Computed values

r2SCAN meta-GGA predicts that EuZn (Pm-3m) has a maximum local magnetic moment of 6.90 μB, a μ_0M_s of 0.00 T, an absolute spin polarisation at the Fermi level of 0.0 % and an E(lowest non-FM order) − E(FM) of -68 meV per magnetic atom.
r²SCAN+D3 gives Mg(OH)2·H2O (C2) a ρ of 2.11 g cm⁻³.
r2SCAN meta-GGA predicts that Sn5N2Se10 (I-4) has a V/N of 40.8 Å3/atom.
r2SCAN meta-GGA gives elpasolite Rb2NaYF6 a V/N of 17.2 Å3/atom. In experiments on Rb2NaYF6 (Fm-3m), the volume is 17.59 Å³/atom (diffraction).
DFT (PBE) gives NbVOCl5 (Cc) a magnetic moment of 0.38 μ_B/atom.
r²SCAN+U gives Li4Mn3O8 (R-3m) (remark: the magnetic order is undecided) a maximum local magnetic moment of 2.63 μB, a μ_0M_s of 0.76 T and an E(lowest non-FM order) − E(FM) of 0.0 meV per magnetic atom.
HSE06 hybrid DFT gives Zn3Hf4O9F4 (R3) a heat of formation of -3.02 eV per atom.
r2SCAN meta-GGA predicts that Hf2Au2Sn (P4_2/mnm) has a heat of formation of -0.43 eV per atom.